## orthorhombic AlAgO₂
LAK results
calculated smallest direct gap: 1.716 eV

## PbGaTi₆ [P6̄m2, No. 187], 4 GPa
PBE results
V/N: 17 Å3/atom

## CdI₂, freestanding sheet
SCAN results
EA: 3.7 eV

## Al₂Ga₂N₃As [Cm, No. 8], uniaxial ε_[001] = +1.5%, ε_⊥ = 0
PBE results
electronic density of states near the Fermi level (within about 0.2 eV): 0.071 states/eV per atom
strain-induced change in total energy: 2.018 meV per atom
uniaxial stress (tension positive): 3.073 GPa

## alpha-Sn [Fd3̄m, No. 227]
PBEsol results
lattice parameter a: 6.542 Å
density: 5.633 g/cm3
average nearest-neighbour interatomic distance: 2.833 Å
minimum pair distance r_min around Sn sites: 2.833 Å
measured: a = 6.489 Å (diamond structure), density 5.76 g/cm³ (gray)

## MgZn3O4 [Cm], +1.2% biaxial strain in the (100) plane
MACE-MPA-0 (machine-learned potential) results
remark: without LO-TO splitting
highest-frequency Γ mode without LO–TO splitting: 498 1/cm

## Ca₃PbO₄ [C2/m, No. 12]
PBEsol results
remark: doubtful
hole conductivity effective mass (directional harmonic mean): 4.746 m_0

## ordered Sb₀.₅PAs₀.₅Ga [Imm2, No. 44], (100) plane strained biaxially by -1%
PET-OMAD-S (machine-learned potential) results
V/N: 22 Å3/atom

## Zr₂CN [Pm, No. 6]
LDA results
E_form: -1.5 eV per atom

## SnPbO₂, freestanding sheet, +1% in-plane uniaxial strain perpendicular to the shortest lattice vector
PBE results
resulting in-plane strain in the transverse direction: -0.799 %

## MgCd2ZnTe4 [I-4], +1% biaxial strain in the (001) plane
PET-OMat-S (machine-learned potential) results
strain-induced change in total energy: 0.824 meV per atom
half-trace of the in-plane stress tensor (compression negative): 0.394 GPa

## Zn₂CaN₂ [P3̄m1, No. 164]
PBE results
remark: without LO-TO splitting
highest-frequency Γ mode without LO–TO splitting: 430 1/cm

## MoAg [Cmmm], +1.6% biaxial strain in the (001) plane
PBEsol results
V/N: 16 Å3/atom

## Al₂YScO₆ [R32, No. 155], 6 GPa
PBEsol results
calculated band gap E_g: 4.1 eV

## γ-GaSe, (0001) plane strained biaxially by +1.5%
PET-OMat-S+D3(BJ) (machine-learned potential) results
strain-induced change in total energy: 3.636 meV per atom
half-trace of the in-plane stress tensor (compression negative): 1.557 GPa

## CuMg₅O₆ [Cm, No. 8]
SevenNet-0 (machine-learned potential) results
lowest ω_opt(Γ) (< 0 if imaginary): 103.5 1/cm